Ru2SnSeS2(010) (space group Pc, No. 7), 6.0-Å-thick slab; DFT-PBEsol; γ_surf: 1.16 J m⁻²
InGaBi2(11-20) (space group R-3m, No. 166), 6.4-Å-thick slab; WC (remark: doubtful); density of states within about 0.2 eV of the Fermi energy: 0.533 states/eV per atom
NbB2 (space group Cmmm, No. 65); optB88-vdW; density of states within about 0.4 eV of the Fermi energy: 0.351 states/eV per atom
Mg3Zn2HgO6(100) (space group C2, No. 5), 4.9-Å-thick slab; DFT-PBEsol; ⟨d_NN⟩: 1.908 angstrom; extent of the slab's atomic coordinates along the surface normal: 3.724 angstrom; minimum interatomic distance: 1.840 angstrom
YNi2Rh3 (space group Cmmm, No. 65); DFT-PBE; density of states within about 0.4 eV of the Fermi energy: 1.422 states/eV per atom
Sc2O3, thin (0001)-oriented layer, thickness: approx. 7 Å; DFT-PBE; electron affinity: 3.57 eV
Nb3VC2(11-20) (space group P3m1, No. 156), 4.6-Å-thick slab; DFT-HSE06; calculated band-gap energy: 0.00 eV
AgCd2CCl (space group Pm, No. 6), neutral chlorine interstitial, 30-atom host supercell, chemical potentials taken from the elemental phases; PET-OMat-S (machine-learned potential); formation energy E_f: 0.63 eV
ZnS (space group Cm, No. 8), neutral sulfur on the zinc site (site 5 of 5), 30-atom host supercell, Zn-rich regime; PBEsol+D3; formation energy E_f: 5.22 eV
InScO3 (space group C2/m); LAK; calculated min. direct gap: 3.880 eV
AgCrS2(11-20) (space group R3m, No. 160), 3.5-Å-thick slab; MACE-MPA-0 (machine-learned potential); γ_surf: 0.35 J m⁻²
MoN (space group P6_3/mmc, No. 194), carbon atom occupying a nitrogen lattice site, 1/16 substitution; DFT-PBEsol; density of states within about 0.4 eV of the Fermi energy: 0.406 states/eV per atom
arsenopyrite FeAsS(001), 5.3-Å-thick slab; LAK (remark: doubtful); E_vac − E_VBM: 5.10 eV
CdZnSeTe (space group R3m), (11-20) surface, 4.3 Å film; HSE06@PBE; electron affinity: 3.24 eV
paracostibite CoSbS(001), 17.3-Å-thick slab; DFT-PBEsol; ⟨d_NN⟩: 2.273 angstrom; extent of the slab's atomic coordinates along the surface normal: 15.48 angstrom; minimum interatomic distance: 2.048 angstrom
Ga3TeSeS, free-standing 2D crystal; rSCAN (remark: doubtful: it includes the strain energy of another functional's geometry); formation enthalpy: -0.61 eV/atom
monoclinic Ag2CO3(001), 14.8-Å-thick slab; HSE06@PBE; calculated band-gap energy: 2.13 eV; vs measured: bulk Ag2CO3 (monoclinic, P21/m): band gap 2.5 eV
Ga3AlIn2N6(10-10) (space group P31m, No. 157), 14.8-Å-thick slab; HSE06@PBE; electron affinity: 3.86 eV
GdScO3 (space group Pnma); rigid-ion Morse (force field); atomic volume: 12.7 Å^3/atom; vs measured: volume 12.47 Å³/atom (diffraction)
Co3NiO6 (space group R3); DFT-PBE; calculated band-gap energy: 0.00 eV
Ti2CN (space group R-3m, No. 166), neutral interstitial oxygen, cell size N_atoms = 28; revPBE; density of states within about 0.4 eV of the Fermi energy: 0.309 states/eV per atom
CdZnTe2(11-20) (space group P3m1, No. 156), 9.0-Å-thick slab; PBE+D3; calculated band-gap energy: 1.77 eV
AlNO4(100) (space group P2_1, No. 4), 11.6-Å-thick slab; PBE0@PBE; E_vac − E_VBM: 8.52 eV
D019 Mg3Cd(0001), 10.2-Å-thick slab; WC; WF: 3.91 eV